Computed values

1. GeZn$_{5}$O$_{6}$ [P3m1, no. 156]: SevenNet-0 (machine-learned potential) softest optical mode frequency at q = 0 (negative if unstable) -28.03 cm⁻¹
2. BaNbMnBi$_{2}$ [I$\bar{4}$m2, no. 119]: DFT (PBE) density of states within about 0.2 eV of the Fermi energy 0.552 states/eV per atom, DOS spin polarization near E$_{F}$ -39.91 %, maximum spin magnetic moment on a single atom 3.712 μB
3. CoNiCu [P3m1, no. 156]: vdW-DF2 density of states within about 0.2 eV of the Fermi energy 1.195 states/eV per atom, Fermi-surface average of v$_{F}$ 2.797 10⁵ m/s, DOS spin polarization near E$_{F}$ -71.66 %, maximum spin magnetic moment on a single atom 1.709 μB
4. K$_{2}$PdNi$_{3}$O$_{6}$ [C2/m, no. 12]: r2SCAN meta-GGA total magnetic moment per atom 0.0 Bohr magnetons per atom
5. K$_{2}$TaNbO$_{6}$ [P4/mmm, no. 123]: r2SCAN meta-GGA ρ 5.829 g/cm³, unit cell dimension a 3.996 Å
6. Pt$_{3}$PdGe$_{4}$ [Pm, no. 6], uniaxial [010] strain of +2%, laterally clamped: RPBE density of states within about 0.2 eV of the Fermi energy 0.270 states/eV per atom
7. Zn2GaIn3O8 [Cm]: DFT (PBE) E$_{form}$ -1.5 eV atom⁻¹
8. Mg$_{2}$Cd$_{2}$Zn$_{3}$Se$_{7}$ [R3m, no. 160]: RPBE cell volume per atom 27 Å^3/atom
9. Co$_{3}$Ni$_{2}$Si$_{10}$ [C2/m, no. 12], +2.4% equibiaxial strain in (001), other strain components zero: DFT (PBE) density of states within about 0.4 eV of the Fermi energy 0.253 states/eV per atom, energy relative to the unstrained structure 16.51 meV per atom, mean in-plane stress σ$_{∥}$ (positive = tensile) 8.005 GPa
10. B8 barium oxide, (0001)-plane biaxial strain: +0.5%: MACE-MPA-0 (machine-learned potential) cell volume per atom 22 Å^3/atom
11. Sr$_{2}$TiSnO$_{6}$ [I4/m, no. 87], (001)-plane biaxial strain: +0.5%: DFT (PBEsol) effective mass of electrons 0.62 m₀
12. Ni [Fm-3m]: LDA (VWN) total magnetic moment per atom 0.6 Bohr magnetons per atom; vs observed: saturation moment per atom = 0.61 μB (fcc)
13. Cr2Nb2C3Si [P3m1], -1% biaxial strain in the (0001) plane: DFT-LDA density of states within about 0.4 eV of the Fermi energy 0.736 states/eV per atom, DOS spin polarization near E$_{F}$ 13.76 %, maximum spin magnetic moment on a single atom 1.010 μB, energy relative to the unstrained structure 2.800 meV per atom, mean in-plane stress σ$_{∥}$ (positive = tensile) -3.972 GPa
14. Hf$_{2}$ZrSiO$_{8}$ [I$\bar{4}$m2, no. 119]: HSEsol calculated E$_{gap}$ 5.7 eV
15. CoNiGeSi [P21], -1% biaxial strain in the (010) plane: r2SCAN+rVV10 density of states within about 0.2 eV of the Fermi energy 0.445 states/eV per atom
16. Ce$_{2}$AuO$_{4}$ [I4/mmm, no. 139]: WC density of states within about 0.2 eV of the Fermi energy 1.686 states/eV per atom, DOS spin polarization near E$_{F}$ 88.61 %, maximum spin magnetic moment on a single atom 0.709 μB
17. Ge4SSe2Te [Pm]: DFT-LDA hole conductivity effective mass (directional harmonic mean) 0.531 m₀
18. Si3Ge2Sn [P3m1], +1% uniaxial strain along [0001], other dimensions held: GFN1-xTB (tight binding) energy relative to the unstrained structure 1.036 meV per atom, uniaxial tensile stress (negative in compression) 1.369 GPa
19. Ta$_{2}$Mo$_{2}$CN$_{3}$ [C2/m, no. 12]: MACE-MPA-0 (machine-learned potential) (remark: doubtful: it relaxed to a cell whose proportions differ from the given one's by over 8%) bulk modulus B$_{0}$ 285 GPa
20. kesterite CNTSe, (110)-plane biaxial strain: +1%: DFT (PBE) density of states within about 0.2 eV of the Fermi energy 0.726 states/eV per atom
21. CsCl-type MgRh [Pm$\bar{3}$m, no. 221]: SCAN (remark: doubtful) density of states within about 0.2 eV of the Fermi energy 0.500 states/eV per atom
22. cubic perovskite barium zirconate: rigid-ion Morse (force field) (remark: without LO-TO splitting) top zone-centre optical mode 815 cm⁻¹; vs observed: highest zone-centre phonon = 516 cm⁻¹ (cubic perovskite, single crystal, infrared reflectivity with Kramers-Kronig analysis)
23. Li8TaO6 [R-3]: r2SCAN meta-GGA (remark: doubtful) density of states within about 0.4 eV of the Fermi energy 0.282 states/eV per atom
24. indium monotelluride [P6$_{3}$/mmc, no. 194]: PBE+D3(BJ) bulk modulus B$_{0}$ 24 GPa; vs observed: InTe (I4/mcm): bulk modulus = 28.7 GPa (high-pressure diffraction)